Calculated properties

formula & symmetry & system & theory & result & experiment \\
\hline
Y3PdAg2 & P4/mmm & Ni substituting for Pd, 1 in 4 & r²SCAN & lattice parameter along the a axis 3.551 angstrom; c 10.86 angstrom; average of the 8 shortest interatomic distances from the doping site 2.997 angstrom; relative change in mean atomic volume -0.837 % & - \\
AlWO₄ & P2₁/c & - & r²SCAN & lattice parameter along the a axis 5.387 angstrom; length of lattice vector b 4.518 angstrom; c 5.487 angstrom; D_calc 7.524 g/cm^3; mean NN distance 1.908 angstrom; conventional-cell β 114.7 degrees & AlWO4 (C2/m): density = 7.69 g/cm³ (single crystal) \\
AuNi₄Ti & F-43m & - & r²SCAN & lattice parameter along the a axis 6.644 angstrom & - \\
NiAs-type SnIr & - & bismuth-for-iridium substitution, 5.56% Bi & r²SCAN & lattice parameter along the a axis 4.060 angstrom; c 5.584 angstrom; average of the 8 shortest interatomic distances from the doping site 2.927 angstrom; relative change in mean atomic volume 2.652 % & - \\
clinopyroxene MgGeO₃ & - & lead-for-magnesium substitution (site 1 of 2), 8.33% Pb & HSE06 & lattice parameter along the a axis 9.724 angstrom; length of lattice vector b 9.155 angstrom; c 5.216 angstrom; average of the 6 shortest interatomic distances from the doping site 2.411 angstrom; relative change in mean atomic volume 4.158 % & - \\
SnGe & P-4m2 & manganese-for-tin substitution (site 1 of 2), 1 in 16 & r²SCAN & lattice parameter along the a axis 4.272 angstrom; c 12.49 angstrom; average of the 4 shortest interatomic distances from the doping site 2.590 angstrom; relative change in mean atomic volume -1.275 % & - \\
K2VBr6 & C2/m & - & HSE06 & lattice parameter along the a axis 12.57 angstrom; length of lattice vector b 7.557 angstrom; c 7.666 angstrom; D_calc 3.490 g/cm^3; mean NN distance 2.683 angstrom; conventional-cell β 127.3 degrees & - \\
Ge2As2Te5 & P-3m1 & - & r²SCAN+rVV10 & lattice parameter along the a axis 4.109 angstrom; c 16.87 angstrom & a = 4.084, c = 17.01 Å (trigonal) \\
Ga₂NiSc & Cmcm & - & r²SCAN & lattice parameter along the a axis 4.010 angstrom; length of lattice vector b 9.517 angstrom; c 6.412 angstrom; D_calc 6.598 g/cm^3; mean NN distance 2.490 angstrom; average bond length from Sc to its 13 closest atoms 2.952 angstrom & a = 4.037, b = 9.552, c = 6.467 Å (diffraction, on the paper's own axes) \\
Co₃Ru₅ & P3m1 & - & PBEsol & lattice parameter along the a axis 2.641 angstrom; c 16.32 angstrom & - \\
Ni₄YbAs₂ & P4₂/mnm & - & r²SCAN & lattice parameter along the a axis 7.209 angstrom; c 3.700 angstrom; D_calc 9.630 g/cm^3; mean NN distance 2.439 angstrom; smallest interatomic separation 2.369 angstrom & a = 7.204, c = 3.751 Å (powder X-ray diffraction) \\
NiPdPtCr & F222 & cobalt-for-chromium substitution, 1 in 8 & PBEsol & lattice parameter along the a axis 5.340 angstrom; length of lattice vector b 5.336 angstrom; c 7.313 angstrom; average of the 12 shortest interatomic distances from the doping site 2.640 angstrom; relative change in mean atomic volume -0.376 % & - \\
tetragonal InTe & I4/mcm & Nb substituting for In (10-fold site), 1 in 16 & r²SCAN & lattice parameter along the a axis 8.255 angstrom; c 7.359 angstrom & - \\
PbMg₂F₆ & P-31m & - & r²SCAN & lattice parameter along the a axis 5.252 angstrom; c 5.211 angstrom; D_calc 4.933 g/cm^3; mean NN distance 2.035 angstrom; smallest interatomic separation 1.979 angstrom & - \\
CuLa₃O₆ & - & (110) surface slab, about 10 Å thick (on the ordered crystal's own axes) & PBEsol & lattice parameter along the a axis 6.784 angstrom; length of lattice vector b 6.823 angstrom; mean NN distance 2.071 angstrom; height difference Δz between the highest and lowest atoms 8.125 angstrom & - \\
NiAs-type NiS & - & phosphorus-for-sulfur substitution, under -1.5% of biaxial strain in the (0001) plane, 5.56% P & PBEsol & lattice parameter along the a axis 3.355 angstrom; c 5.146 angstrom; average of the 6 shortest interatomic distances from the doping site 2.255 angstrom; relative change in mean atomic volume -0.157 % & - \\
Ti₇C₃N₄ & R-3m & - & r²SCAN & lattice parameter along the a axis 3.020 angstrom; c 51.86 angstrom & - \\
Ca₂Cs₂PAs & P4mm & bismuth-for-phosphorus substitution, 25% Bi & HSE06 & lattice parameter along the a axis 5.200 angstrom; c 8.341 angstrom; average of the 4 shortest interatomic distances from the doping site 3.217 angstrom; relative change in mean atomic volume 3.887 % & - \\
LaK₂RbBr₆ & R3 & - & r²SCAN & lattice parameter along the a axis 8.218 angstrom; c 21.42 angstrom & - \\
Hg₄CdAs₂I₄ & P2₁ & - & r²SCAN & lattice parameter along the a axis 8.081 angstrom; length of lattice vector b 13.18 angstrom; c 8.193 angstrom & - \\
ZrAuInTe₃ & P-1 & - & PBEsol & lattice parameter along the a axis 4.046 angstrom; length of lattice vector b 8.711 angstrom; c 9.929 angstrom & - \\
Zn₂Cd₃S₄Te & C2 & silver-for-cadmium substitution (site 1 of 3), 1 in 9 & r²SCAN & lattice parameter along the a axis 5.729 angstrom; length of lattice vector b 29.80 angstrom; c 3.970 angstrom; average of the 4 shortest interatomic distances from the doping site 2.638 angstrom; relative change in mean atomic volume -0.954 % & - \\
Co2ZrSi2 & I4/mmm & Ag substituting for Zr, 1 in 5 & r²SCAN & lattice parameter along the a axis 3.727 angstrom; c 9.595 angstrom; average of the 16 shortest interatomic distances from the doping site 2.964 angstrom; relative change in mean atomic volume 0.370 % & - \\
AlB2-type TiB₂ & - & aluminum-for-titanium substitution, 1 in 8 & r²SCAN & lattice parameter along the a axis 3.014 angstrom; c 3.240 angstrom; average of the 12 shortest interatomic distances from the doping site 2.373 angstrom; relative change in mean atomic volume -0.172 % & - \\
Au₂Sr₂Sb & Immm & bismuth-for-antimony substitution, 25% Bi & r²SCAN & lattice parameter along the a axis 4.687 angstrom; length of lattice vector b 6.747 angstrom; c 8.803 angstrom; average of the 4 shortest interatomic distances from the doping site 3.119 angstrom; relative change in mean atomic volume 0.892 % & - \\
Mn₂K₃O₈ & R-3m & - & r²SCAN & lattice parameter along the a axis 5.715 angstrom; c 21.17 angstrom & a = 5.772, c = 21.349 Å (hexagonal, Ba3(AsO4)2 type, X-ray diffraction) \\
Sn₂RhLa & R-3m & palladium-for-rhodium substitution, 1 in 8 & r²SCAN & lattice parameter along the a axis 4.500 angstrom; c 16.88 angstrom; average of the 6 shortest interatomic distances from the doping site 2.762 angstrom; relative change in mean atomic volume 0.374 % & - \\
Ta₃B₄ & Immm & vanadium-for-tantalum substitution (12-fold site), 1 in 15 & r²SCAN & lattice parameter along the a axis 3.123 angstrom; length of lattice vector b 3.275 angstrom; c 13.98 angstrom; average of the 12 shortest interatomic distances from the doping site 2.424 angstrom; relative change in mean atomic volume -0.885 % & - \\
CdMgSSe & Pmc2₁ & - & r²SCAN & lattice parameter along the a axis 4.199 angstrom; length of lattice vector b 7.227 angstrom; c 6.776 angstrom & - \\
Pt₉Fe₂V & P4/mmm & - & PBEsol & lattice parameter along the a axis 3.863 angstrom; c 11.58 angstrom; D_calc 18.43 g/cm^3; mean NN distance 2.718 angstrom; average bond length from V to its 12 closest atoms 2.722 angstrom & - \\
thortveitite-type Lu₂Si₂O₇ & - & hafnium-for-lutetium substitution, 1 in 6 & r²SCAN & lattice parameter along the a axis 6.774 angstrom; length of lattice vector b 8.891 angstrom; c 4.653 angstrom; average of the 6 shortest interatomic distances from the doping site 2.179 angstrom; relative change in mean atomic volume -0.767 % & - \\
TiPd7 & Fm-3m & - & r²SCAN & lattice parameter along the a axis 7.817 angstrom & - \\